Formula & Symmetry & Case & experiment & Method & Remark & Result \\
\hline
Mn2SeTe & P4mm, tetragonal & freestanding sheet, layer count 3 & - & LDA & doubtful & WF 4.2 eV \\
Y2BNBr2 & - & O_N defect in a sheet, substitution level 1/4 & - & PBE & - & substitution energy -2.2 eV \\
Li2CaSi & P4/mmm & (110) surface, 5.0 Å film & - & PBEsol & doubtful & DOS within ~0.2 eV of EF 0.603 states/eV per atom \\
MnFe6 & C2/m, monoclinic & - & - & MEAM (force field) & - & isotropic shear modulus μ (Hill approximation) 82.21 GPa; Hill-averaged Young's modulus 211.5 GPa; VRH Poisson's ratio 0.286; longitudinal wave velocity of the polycrystalline aggregate 5.924 km s⁻¹; speed of sound (shear waves, polycrystal) 3.240 km s⁻¹; Debye temperature from elastic constants 472.3 K \\
(11-20)-oriented SnGe2 surface & P3m1, trigonal & film thickness: 4.2 Å, termination: H & - & PBEsol & - & ionization potential (IP) 4.9 eV \\
NiPd & - & (110) film, about 8 Å thick ({100} on the underlying cubic axes), with Co for the outermost Ni & - & PBE & - & magnetization M 0.9 Bohr magnetons per atom \\
wurtzite InAs & P63mc & (11-20) surface, 6.4 Å film & InAs (phase not stated): electron affinity = 4.9 eV (vacuum-cleaved surface) & LDA & - & electron affinity χ 4.5 eV \\
CoTe2 & - & slab model of the (010) surface, approximately 9 Å thick, with Se on the outermost Te sites & - & PBE & - & WF 5.0 eV \\
MgZnGe2O6 & R3, rhombohedral & - & - & SevenNet-l3i5 (machine-learned potential) & - & formation enthalpy -1.8 eV atom⁻¹ \\
cubic LaTiO3 & Pm-3m & - & LaTiO3 (perovskite): band gap = 0.2 eV (Mott insulator) & AM05 & - & theoretical band gap 0.0 eV \\
LaYAl2O6 & R32, rhombohedral & neutral Al_La defect, calculated in a cell of 40 atoms & - & r2SCAN & - & theoretical largest Eg near the Fermi energy 5.052 eV; theoretical energy gap between occupied and unoccupied states 5.052 eV \\
gamma-GaSe & R3m, rhombohedral & - & band gap = 2.0 eV & HSE06@PBE & - & theoretical minimum vertical band gap 1.399 eV \\
TaVC & P-3m1 & - & - & LAK & - & DOS within ~0.4 eV of EF 0.363 states/eV per atom \\
WTi3O8 & Cmmm, orthorhombic & Ta_Ti defect (site 1 of 2), substitution level 1/6 & - & PBEsol & - & substitution energy 1.2 eV \\
1T-TiSe2 & - & - & volume = 21.80 Å³/atom (diffraction) & optB88-vdW & - & volume 23 Å³ per atom \\
(001)-oriented anatase-type ZrO2 surface & - & d_slab = 13.5 Å & ZrO2 (monoclinic, P21/c): mean surface energy = 2.9 J/m² (surface enthalpy, hydrated surface, averaged over facets, calorimetry on nanoparticles) & SevenNet-0+D3(BJ) (machine-learned potential) & - & E_surf 1.3 J/m^2 \\